{"compound": "KNa₂AsO₄(100) slab", "space_group": "I4̄2m", "system": "14.3 Å thick", "method": "LDA", "ionization energy [eV]": 6.24}
{"compound": "dirubidium sulfide", "system": "(111) thin film, around 9 angstroms thick, outermost rubidium swapped out for potassium", "method": "HSE06@PBE", "ionization energy [eV]": 4.03}
{"compound": "TiGe₂O₆(001) slab", "space_group": "C2", "system": "17.6 Å thick", "method": "HSE", "ionization energy [eV]": 9.36}
{"compound": "MoSTe", "space_group": "P3̄m1", "system": "two-dimensional (2D) nanosheet, 3 monolayers", "method": "LDA", "remark": "doubtful", "ionization energy [eV]": 3.85}
{"compound": "ordered PbZr₀.₅Ti₀.₅O₃(010) slab", "space_group": "Amm2", "system": "16.0 Å thick", "method": "LDA", "ionization energy [eV]": 5.76}
{"compound": "Cd₂AsCl(112̄0) slab", "space_group": "P3m1", "system": "9.0 Å thick", "method": "GGA-PBE", "ionization energy [eV]": 5.15}
{"compound": "Sc4AlN5", "space_group": "Immm", "system": "(010) surface, 4.4 Å film", "method": "r²SCAN", "ionization energy [eV]": 3.65}
{"compound": "InGa₅Te₆", "space_group": "Cm", "system": "two-dimensional (2D) nanosheet, thickness 1 layer", "method": "PBE+D3(BJ)", "ionization energy [eV]": 5.32}
{"compound": "titanium(IV) oxide(B)", "space_group": "C2/m", "system": "(001) surface, 18.8 Å thick", "experiment": "TiO2 (P42/mnm): ionisation energy = 7.36 eV (single crystal, (001) face, photoelectron spectroscopy)", "method": "GGA-PBEsol", "remark": "doubtful: the k-points may have missed a band edge, or a crossing of bands", "ionization energy [eV]": 7.01}
{"compound": "SnZnSe2", "space_group": "R3m", "system": "sheet, 3 layers", "method": "r2SCAN+D3(BJ)", "remark": "doubtful", "ionization energy [eV]": 6.44}
{"compound": "ordered In₀.₅Ga₀.₅S₀.₅Se₀.₅", "space_group": "Cm", "system": "two-dimensional (2D) nanosheet, 2 monolayers", "method": "r2SCAN+D3(BJ)", "ionization energy [eV]": 6.00}
{"compound": "aluminium monotelluride", "system": "two-dimensional (2D) nanosheet", "method": "LDA", "ionization energy [eV]": 5.03}
{"compound": "GeSSe", "system": "two-dimensional (2D) nanosheet", "method": "SCAN", "remark": "doubtful", "ionization energy [eV]": 6.33}
{"compound": "MgTe", "system": "(10-10) film, about 7 Å thick, with S for the outermost Te", "method": "PBEsol+D4", "ionization energy [eV]": 5.41}
{"compound": "ordered GeS₀.₅Se₀.₂₅Te₀.₂₅", "system": "two-dimensional (2D) nanosheet", "method": "PBE+rVV10L", "remark": "doubtful", "ionization energy [eV]": 4.27}
{"compound": "wurtzite gallium mononitride(101̄0) slab", "space_group": "P6₃mc", "system": "5.5 Å thick", "experiment": "GaN (P63mc): ionisation energy = 7.5 eV (p-type; sum of electron affinity and band gap)", "method": "r²SCAN", "ionization energy [eV]": 5.95}
{"compound": "ordered Ga₀.₅Al₀.₅N(110) slab", "space_group": "P4/mmm", "system": "16.6 Å thick", "method": "optB88-vdW", "ionization energy [eV]": 4.59}
{"compound": "TiSn₃S₇Se", "system": "two-dimensional (2D) nanosheet", "method": "r²SCAN", "ionization energy [eV]": 6.80}
{"compound": "AgNO2", "space_group": "Imm2", "system": "sheet, 1 layer", "method": "optB86b-vdW", "ionization energy [eV]": 6.56}
{"compound": "zincblende indium monophosphide(110) slab", "system": "12.5 Å thick", "experiment": "ionisation energy = 5.69 eV ((110) face, photothreshold)", "method": "r²SCAN", "ionization energy [eV]": 5.42}
{"compound": "ZnS", "system": "(10-10) film, about 13 Å thick, with Te for the outermost S", "method": "HSE06@PBE", "ionization energy [eV]": 4.94}
{"compound": "MgSnO₂(010) slab", "space_group": "P2₁/m", "system": "7.0 Å thick", "method": "HSE06+D3(BJ)", "ionization energy [eV]": 5.19}
{"compound": "ordered Mg₀.₈Cd₀.₂O(010) slab", "space_group": "Immm", "system": "4.4 Å thick", "method": "GGA-PBE", "ionization energy [eV]": 5.12}
{"compound": "α-lithium aluminium oxide(112̄0) slab", "system": "5.7 Å thick", "method": "HSE06@PBE", "ionization energy [eV]": 7.33}